Computed values

* trigonal ordered CdS0.5Se0.5 (No. 156), P3m1 atomic arrangement with 33% mixed pairs: PW91 computed band gap Eg 0.7 eV
* hexagonal ordered K0.5Li0.5Te (No. 194), P = 6 GPa: AM05 computed band gap Eg 0.0 eV
* monoclinic ordered Mg0.125Hg0.375Zn0.5S (No. 6), uniaxial [100] strain of +2.25%: GGA-PBEsol computed band gap Eg 0.6 eV
* monoclinic ordered GeS0.5Te0.5 (No. 8), uniaxial [100] strain of +1.2%: rev-vdW-DF2 computed band gap Eg 0.7 eV
* tetragonal YSc2InN4 (No. 119), -3% [110] uniaxial strain, lateral dimensions fixed: GGA-PBE computed band gap Eg 0.6 eV
* lonsdaleite Si: DFT-LDA computed band gap Eg 0.3 eV; vs measured: band gap = 1.2 eV (4-layer polytype, optical transmission)
* tetragonal PbHfO3 (No. 99): rSCAN computed band gap Eg 2.7 eV; vs measured: PbHfO3 (perovskite, Pbam): band gap = 3.4 eV (optical measurement)
* KTaO3 (Pm-3m), -4.5% uniaxial strain along [111], other dimensions held: GW (G₀W₀@PBE) computed band gap Eg 3.3 eV; vs measured: unstrained KTaO3 (perovskite, Pm-3m): band gap = 3.6 eV